Computed values

HP1-silicon disulfide (uniaxial strain ∥ [010]: +2.4%) was studied in rVV10, where its lowest optical phonon at the zone centre (negative if imaginary) equals 80.40 cm⁻¹.
Within PET-MAD-S 1.6 (machine-learned potential), HfNbAl₄ (space group F4̄3m) is found to have a bulk modulus of 132 GPa.
Ga2Al2BAs5 (space group R3m) was studied in PET-OMat-S (machine-learned potential), where its energy of formation equals -0.20 eV per atom.
BaSrPdGa (space group R3m) was studied in PBEsol, where its density of states within about 0.2 eV of the Fermi level equals 0.987 states/eV per atom, its mean Fermi velocity equals 3.161 10⁵ m/s, its shear modulus (Hill average) equals 4.06 GPa, its Young's modulus (Hill average) equals 11.40 GPa, its elastic constant C11 equals 38.40 GPa and its elastic constant C12 equals 31.59 GPa.
Within PET-OMat-S+D3(BJ) (machine-learned potential), RuAsP (space group Pmn2₁) is found to have a volume of 15.4 Å³ per atom.
Within HSE03, cubic titanium trialuminide (under biaxial strain of -0.5% in the (001) plane) is found to have a density of states within about 0.2 eV of the Fermi level of 0.517 states/eV per atom, a mean Fermi velocity of 5.598 10⁵ m/s, an energy relative to the unstrained cell of 0.507 meV/atom and a mean in-plane stress, positive in tension of -1.121 GPa.
TiNbRu₃Ga (space group Amm2) (uniaxial strain ∥ [001]: -1.5%) was studied in HSEsol, where its density of states within about 0.2 eV of the Fermi level equals 0.110 states/eV per atom, its energy relative to the unstrained cell equals 3.431 meV/atom and its uniaxial stress, positive in tension equals -5.192 GPa.
In experiments on CsICl2 (R-3m), the volume is 35.27 Å³/atom (diffraction). CsICl₂ (cesium dichloroiodide) (space group R3̄m) was studied in r2SCAN, where its volume equals 36.3 Å³ per atom.
LiBa₂AgP₂ (space group P6̄m2) was studied in PBEsol, where its bulk modulus equals 51 GPa.
Within PBEsol, YCu2GeP (space group I4mm) is found to have an energy of formation of -0.62 eV per atom.
When KNaSiF6 (Pnma) is measured, the volume is 13.94 Å³/atom (diffraction). KNaSiF₆ (potassium sodium hexafluorosilicate) (space group P312) was studied in MS1, where its volume equals 15.4 Å³ per atom.
W2TiSiC4 (space group P3m1) was studied in HISS, where its bulk modulus equals 239 GPa.
ordered Ta₀.₅Nb₁.₅Au (space group Amm2) was studied in PBEsol, where its volume equals 17.2 Å³ per atom.
NiPt₂Au₉ (space group C2/m) (under biaxial strain of +3% in the (001) plane) was studied in r²SCAN+SOC, where its density of states within about 0.4 eV of the Fermi level equals 0.545 states/eV per atom.
Experimentally, unstrained GeO2 (phase not stated) has a static permittivity of 7.44 (in the basal plane, 298 K, infrared). alpha-PbO2-type germanium dioxide (sheared by +3% between the [010] and [100] axes) was studied in PBEsol, where its static permittivity equals 14.4.
ordered Mg₀.₅Cd₀.₂₅Zn₀.₂₅Se₀.₅S₀.₅ (space group Cm) was studied in SevenNet-0 (machine-learned potential), where its energy of formation equals -1.00 eV per atom.
Within PET-MAD-S 1.6 (machine-learned potential), NbIrZn (space group P-6m2) is found to have an elastic constant C44 of 22.67 GPa, a Poisson's ratio (Hill average) of 0.366, a longitudinal speed of sound in a polycrystal of 4.632 km/s, a transverse speed of sound in a polycrystal of 2.131 km/s and an elastic Debye temperature of 288.5 K.
Within r2SCAN, YHfZn₄ (space group P4/mmm) (at the lattice parameters of YHfCu₄) is found to have a mean distance to the nearest neighbour of 2.689 Å and a mean distance from the Zn site to its first shell of neighbours of 2.752 Å.
Within r2SCAN, Cs₃TaSeTe₃ (space group R3m) is found to have a lowest optical phonon at the zone centre (negative if imaginary) of 28.04 cm⁻¹, a mean electronic relative permittivity of 3.984 and a long-wavelength refractive index (mean over directions) of 1.996.
Sr₂PtAu (space group Amm2) was studied in RPA@r²SCAN, where its energy of formation equals -0.80 eV per atom.
RbLaSnBr₆ (space group P312) ((112̄0) biaxial strain, ε∥ = +2%, ε⊥ = 0) was studied in PBEsol (remark: without LO-TO splitting), where its top optical phonon equals 162 cm⁻¹.
Ti4Pd (space group I4/mmm) was studied in PBEsol, where its volume equals 16.0 Å³ per atom.
PdAl₂ (space group Fm3̄m) was studied in HSE12 (remark: without LO-TO splitting), where its top optical phonon equals 279 cm⁻¹.
YCu (space group P6₃/mmc) (at the lattice parameters of YPt) was studied in PBEsol, where its mean distance to the nearest neighbour equals 2.830 Å and its mean distance from the Cu site to its 8 nearest neighbours equals 2.852 Å.